Calculated properties

Cd2Zn3O5 (R3m) by PBE (remark: doubtful: the gap is so narrow that the bands may be crossed or inverted) → calculated band gap 0.02 eV [experiment: Cd0.4Zn0.6O (alloy, wurtzite, P63mc): optical gap 2.95 eV (direct, electrodeposited polycrystalline film, optical transmission)]
wurtzite GaN (P63mc) by PBE → calculated band gap 2.05 eV [experiment: band gap 3.5 eV (bulk)]
Cu3TeS3Cl (R3m) by GW (G0W0 from PBEsol) → calculated band gap 1.20 eV
AgInPBr (I212121) by HSEsol → calculated band gap 1.27 eV
ZrSiC2 (P3m1), in the unit cell of TiSiC2 by PBE → calculated band gap 0.76 eV
Ge2SSe (Pmc21) by rev-vdW-DF2 → calculated band gap 0.91 eV [experiment: Ge2SSe (alloy, Pnma): band gap 1.28 eV (optical absorption)]
SrBiFeMnO6 (R3) by HSEsol → calculated band gap 2.31 eV
Al5PAs4 (Cm), on the lattice of Ga5PAs4 by TPSS → calculated band gap 1.52 eV
W2SSe3 (P-6m2), P-6m2 ordering, 20% unlike pairs by LDA → calculated band gap 0.48 eV
Cu2SSe (P3m1) by PBE+D3(BJ) → calculated band gap 0.00 eV
CuP2 (P21/c), +0.8% uniaxial deformation along [010] by HSE06+D3(BJ) → calculated band gap 1.47 eV [experiment: unstrained CuP2 (P21/c): band gap 1.55 eV (optical absorption edge at room temperature)]
CdZn2 (P6/mmm) by revPBE → calculated band gap 0.00 eV